AuGa intermetallic (space group Pnma) by DFT (r2SCAN) -> computed band gap 0.00 eV; vs measured: band gap 0 eV (B31, a metal, no gap)
lithium strontium niobium oxide LiSr2Nb3O10 (space group I-4m2) by hybrid DFT (HSE06) -> computed band gap 2.96 eV
KBaGdMo3O12 (space group C2) by hybrid DFT (HSE06) -> computed band gap 5.10 eV
SrMg2Cl6 (space group P-31m) by hybrid DFT (HSE06) -> computed band gap 6.92 eV
potassium strontium iodide K4SrI6 (space group R-3c) by r2SCAN+rVV10 -> computed band gap 4.30 eV
CaY16Zn7S32 (space group P-43m) by r2SCANh -> computed band gap 2.00 eV
cristobalite-type BAsO4 by evGW0 -> computed band gap 8.74 eV
zinc phosphide ZnP2 (space group C2/c) by hybrid DFT (HSE06) -> computed band gap 1.35 eV; vs measured: ZnP2 (P41212): band gap 2.18 eV (single crystal, 293 K)
copper indium tin sulfide CuInSnS4 (space group Imma) by DD-r2SCANH with spin-orbit coupling -> computed band gap 1.32 eV; vs measured: CuInSnS4 (alloy, Fd-3m): band gap 1.52 eV (UV-vis-NIR spectroscopy)
Al2GeO5 (space group Pnnm) by hybrid DFT (HSE06) -> computed band gap 5.74 eV
Ca8Pt6Al(PF6)F42 (space group R-3), no spin by r2SCAN0 -> computed band gap 6.34 eV
thallium hafnium telluride Tl2HfTe3 (space group P21/m) by hybrid DFT (HSE06) -> computed band gap 0.55 eV
calcium niobium oxide CaNbO4 (space group P-1) by G0W0 with spin-orbit coupling -> computed band gap 5.35 eV
Mg16Ga7AlP8N32 (space group Cm) by r2SCANh -> computed band gap 4.04 eV
Sr3SbAs (space group P21/c) by hybrid DFT (HSE06) -> computed band gap 1.13 eV
scandium indium nitride Sc2InN (space group P63/mmc), no spin by r2SCAN+rVV10 -> computed band gap 0.00 eV